Computed values

- TiCu$_2$ (P6/mmm, no. 191): PET-OMat-S (machine-learned potential) G$_{Hill}$ 60.93 GPa, Hill Young's modulus E$_H$ 159.1 GPa, elastic modulus C$_{11}$ 245.6 GPa, elastic modulus C$_{12}$ 97.45 GPa, elastic modulus C$_{13}$ 65.32 GPa, elastic modulus C$_{33}$ 280.0 GPa
- 3R-TaSe$_2$: SCAN+rVV10 average volume per atom 22 Å³ per atom [experiment: TaSe2 (P63/mmc): volume 21.75 Å³/atom (diffraction)]